Calculated properties

When TiAg2Au (space group P2/m) is calculated with r2SCAN, the ρ_calc is 11.16 g/cc, the cohesive energy (E_coh) is 3.65 eV atom⁻¹ and the Fermi-level density of states is 0.477 per eV per atom.

When clathrate-I Ba₄Au₃Ge₂₀ is calculated with r²SCAN+rVV10, the E_f is -0.38 eV atom⁻¹.

We ran r2SCAN on iron zinc carbide (Fe₃ZnC) (space group R3̄m, no. 166) and found that its elastic shear modulus is 93 GPa and its elastic modulus (E) is 234 GPa.

We ran r²SCAN+D4 on Al₂SiS₂ (space group R3m, no. 160) and found that its E_f is -0.81 eV atom⁻¹.

We ran HSE06 on barium zirconium nitride (BaZrN₂) (space group P4/nmm, no. 129) and found that its theoretical energy band gap is 2.10 eV. Measurements on it find a band gap of 1.97 eV (polycrystal, optical absorption edge).

We ran r²SCAN+rVV10 on ordered Mg₀.₅Hg₀.₅Se (space group Pmn2₁, no. 31) and found that its ionisation energy of a hydrogen-like donor is 11.6 meV, its orbit radius of a donor electron in the hydrogenic model is 49.5 angstrom and its static permittivity εs in the screened Coulomb potential of a point charge is 12.6.

When rubidium lithium oxide (RbLiO) (space group Cmce, no. 64) is calculated with r²SCAN+rVV10, the theoretical energy band gap is 3.18 eV.

When potassium palladium selenide (K₂PdSe₂) (space group C2/m, no. 12) is calculated with r²SCAN+rVV10, the E_f is -1.01 eV atom⁻¹.

We ran r²SCAN+rVV10 on Rb₂Ge₂Se₅ (space group I4̄2m, no. 121) and found that its hole effective mass in the lightest direction is 0.99 m_0, its maximum eigenvalue of the hole effective-mass tensor is 1.16 m_0, its absolute VBM offset between spin channels is 0.00 eV and its splitting between the top two valence bands at the VBM is 0.27 eV.

When Ti₆C₅Sb (space group P3̄m1, no. 164) is calculated with r2SCAN, the mean surface energy of the equilibrium morphology is 1.08 J/m^2, the percentage of total facet area from the dominant form in the equilibrium morphology is 50 %, the Wulff shape flatness is 2.66, the elongation of the equilibrium crystal shape is 1, the sphericity of the Wulff shape is 0.75 and the nanoparticle formation energy (size 5 nm) is -0.764 eV atom⁻¹.

We ran r2SCAN on niobium vanadium boride (Nb₁₁VB₁₂) (space group Pm, no. 6) and found that its E_f is -0.84 eV atom⁻¹.

We ran r²SCAN+U on ordered Hf₀.₂₅Ti₀.₇₅O₂ (space group P4̄m2, no. 115) and found that its B0 is 193 GPa.

When bismuth hafnium tantalum oxide (BiHfTaO₆) (space group P312, no. 149) is calculated with HSE06, the theoretical energy band gap is 3.60 eV.

We ran r2SCAN on AgCu₂AsTe₄ (space group I4̄2m, no. 121) and found that its E_f is -0.05 eV atom⁻¹.

We ran r²SCANh on PtGe11O24 (space group C2/c) and found that its theoretical fundamental gap including spin–orbit effects is 3.35 eV, its ρ_calc is 6.94 g/cc and its E_hull (compound itself excluded from the hull) is 41 meV/atom.

When Ti₅W₄O₁₂(PO₄)₇ (space group P1, no. 1) is calculated with r²SCAN+U, the theoretical Eg (direct) is 1.39 eV.

We ran r2SCAN on the (102̄) face of iron cobalt silicide (FeCoSi₂) (space group P2₁, no. 4) and found that its E_surf is 2.26 J/m^2.

We ran r²SCAN+rVV10 on sodium copper rhenium chloride (NaCuReCl₆) (space group P2₁, no. 4) and found that its B0 is 23 GPa.

We ran r2SCAN on Ni₆Ir₁₅Cu₂Au₄ intermetallic (space group C2/m, no. 12) (remark: the magnetic order is undecided) and found that its magnetization M is 0.16 μB/atom.

We ran HSE06, as a correction to r²SCAN+U+rVV10 on the (100) face of Ni₃(Se₂O₇)(SeO₄)₂ (space group C2/m, no. 12) and found that its HSE06 ionisation potential (IP) is 9.79 eV and its depth of the HSE06 conduction band edge below the vacuum level at the most stable surface is 5.63 eV.

We ran r2SCAN on thallium strontium vanadium oxide (TlSrVO₄) (space group P2₁2₁2₁, no. 19) and found that its ρ_calc is 6.08 g/cc, its E_hull (compound itself excluded from the hull) is -13 meV/atom and its cohesive energy (E_coh) is 5.42 eV atom⁻¹.

We ran r2SCAN on the (101̄4) face of CaSi(BO₃)₂ (space group R3̄, no. 148) and found that its E_surf is 0.76 J/m^2.

When Ba6Ca6Mg(CO3)13 (space group R3) is calculated with DD-r²SCANH with spin-orbit coupling, the minimum direct energy gap less the fundamental gap with the dielectric-dependent hybrid DD-r²SCANH is 0.04 eV.

When PdSiB₂O₆ (space group I4̄2d, no. 122) (start: r²SCAN) is calculated with GW (G0W0@r²SCAN), the theoretical energy band gap is 4.64 eV.